Calculated properties

We ran HSE06 hybrid DFT on Cr2IrB6 (Cmcm) and found that its theoretical E_g is 0.00 eV.
When ZnBe4Te5 (I-4) is calculated with HSE06 hybrid DFT, the theoretical E_g is 2.77 eV.
We ran HSE06+D3 on ordered Ga0.5Al0.5Te (R3m) and found that its theoretical E_g is 0.95 eV.
When LaOs3IrSb12 (R-3) is calculated with HSE06 hybrid DFT, the theoretical E_g is 0.66 eV.
When MgAlSbTe (Pna21) is calculated with HSE06 hybrid DFT, the theoretical E_g is 2.40 eV.
When ZrSnN2 (R3m) is calculated with r2SCANh, the theoretical E_g is 1.85 eV.
We ran r2SCAN meta-GGA on RbNiN2 (P4/mmm) and found that its theoretical E_g is 0.00 eV.
We ran DD-RSH-CAM with spin-orbit coupling on LiCdBS3 (Cc) and found that its theoretical E_g is 4.50 eV.
We ran r2SCAN+rVV10 on (NO)(BF4) (Pnma) and found that its theoretical E_g is 3.18 eV.
We ran r2SCAN meta-GGA on Ba3Be4Si4B4O21 (P21) and found that its theoretical E_g is 6.80 eV.
When PbSn2O6 (Pbcn) is calculated with HSE06 hybrid DFT, the theoretical E_g is 1.86 eV.
When CoBO3 (P-31c) is calculated with HSE06 hybrid DFT, the theoretical E_g is 3.43 eV.
When Cu2CdSiTe2S2 (C2) is calculated with HSE06 hybrid DFT, the theoretical E_g is 1.62 eV.
We ran DD-r2SCANH with spin-orbit coupling on RbLi2I2Br (Pnma) and found that its theoretical E_g is 6.31 eV.
We ran r2SCANh on Be2ZnAs2 (P-421m) and found that its theoretical E_g is 1.00 eV.
We ran HSE06 hybrid DFT on BaLa3LuSi3O13 (P63) and found that its theoretical E_g is 6.52 eV.
When CaRu2H6 (Pnma) is calculated with HSE06 hybrid DFT, the theoretical E_g is 1.75 eV.
We ran r2SCAN meta-GGA on RbBaSb (Pnma) and found that its theoretical E_g is 1.60 eV.
When Ca2HgSn (Fm-3m) is calculated with HSE06 hybrid DFT, the theoretical E_g is 0.25 eV.
We ran optB86b-vdW on β-SO3 (P21/c) and found that its theoretical E_g is 5.11 eV.
When PbHgSe2 (P3m1) is calculated with DD-r2SCANH with spin-orbit coupling, the theoretical E_g is 0.91 eV.
We ran r2SCANh on Ga2Al5P5S3 (Pmc21) and found that its theoretical E_g is 3.04 eV.
We ran HSE06+D3 on Tl2Te (R-3m) and found that its theoretical E_g is 0.00 eV.
When Ba2ZrTiO6 (Fm-3m) is calculated with B3LYP, the theoretical E_g is 4.14 eV. Experiment gives Ba2ZrTiO6 (alloy, Pm-3m) a band gap of 3.3 eV (diffuse reflectance).
We ran HSE06 hybrid DFT on DyInI3Cl (P21/c) (remark: 4f levels left out) and found that its theoretical E_g is 3.42 eV.
We ran r2SCANh on YHS (P63/mmc) and found that its theoretical E_g is 3.06 eV.
We ran DD-r2SCANH with spin-orbit coupling on BaCaMgWN4 (P21/c) and found that its theoretical E_g is 3.94 eV.
When KCu3S2 (R-3m) is calculated with r2SCAN+rVV10, the theoretical E_g is 1.23 eV. In experiments on KCu3S2 (C2/m), the band gap is 1.46 eV (powder, UV-vis absorption).
We ran r2SCAN+rVV10 on Os3Ge4As3 (Im-3m) and found that its theoretical E_g is 0.45 eV.
When MoB2O6 (C2) is calculated with HSE06 hybrid DFT, the theoretical E_g is 5.81 eV.
When AgScTeSe (P3m1) is calculated with HSE06 hybrid DFT, the theoretical E_g is 0.93 eV.
We ran DFT (PBEsol) on Sc3SiSe2 (Immm) and found that its theoretical E_g is 0.00 eV.